Experiment gives LaZn4 (Cmcm) a volume of 20.01 Å³/atom (296 K, diffraction). We ran r2SCAN meta-GGA on LaZn4 [Cmcm] and found that its volume is 19 A^3/atom.

When the (10-17) surface of Li3Zn2Sn4 [P63/mmc] is calculated with r2SCAN+rVV10, the specific surface energy is 0.8 J/m².

When Ca3SnTe4 [P4/mmm] is calculated with r2SCAN+rVV10, the B0 is 43 GPa.

When MnPrCsTe3 [Cmcm, no. 63] is calculated with r2SCAN+rVV10 (remark: 4f moments left out), the net spin moment is 0.0 μB/atom.

When PdMgCa [Pnma, no. 62] is calculated with r2SCAN, for the best-conducting or the mean polarisation, the energy ħω_pl of the lowest plasma resonance (highest-conductivity or mean polarisation) is 7.30 eV.

When CdPt3O6 [Cmmm] is calculated with HSE06, of the electrons alone, at long wavelengths, the optical birefringence is 0.383 and the optical refractive index is 2.804.

When Cu3Pt4La2 (151) [Cmce, no. 64] is calculated with r2SCAN meta-GGA, the vacuum work function is 3.7 eV.

We ran r2SCAN+rVV10 on CaGe4O9 [C2, no. 5] and found that its volume is 12 A^3/atom.

We ran r2SCAN+rVV10 on BaAg [Pnma] and found that its transport spin polarization (negative if minority spins dominate) is 0.00 %, its rms electron velocity at the Fermi level is 3.64 10⁵ m/s, its ωp,min over all directions is 2.30 eV, its ρ × λ is 29.8 10⁻¹⁶ Ω m², its best-axis ρλ product is 25.5 10⁻¹⁶ Ω m² and its product of bulk resistivity and mean free path along the least favourable axis is 33.3 10⁻¹⁶ Ω m².

When Be2CdSe3 [Cmc21, no. 36] (temperature: 900, bands: hse06, doping: 20) is calculated with Boltzmann transport with scattering in proportion to the density of states (r2SCAN's bands fitted to HSE06's, with spin-orbit coupling), the n-type Seebeck coefficient S (n = 10²⁰ cm⁻³, T = 900 K, scattering rate ∝ DOS) is -49 μV K⁻¹ and the Seebeck coefficient at 900 K and a hole concentration of 10²⁰ cm⁻³ (scattering rate proportional to the DOS) is 174 μV K⁻¹.

We ran r2SCAN meta-GGA on PrGeO [R-3m, no. 166] and found that its modulus of rigidity (G) is 57 GPa and its Young's modulus (Y) is 143 GPa.

We ran r2SCAN, from the optical spectrum on HfPr3Sb5 [P63/mcm, no. 193] and found that its plasma frequency of the conduction electrons is 3.24 eV.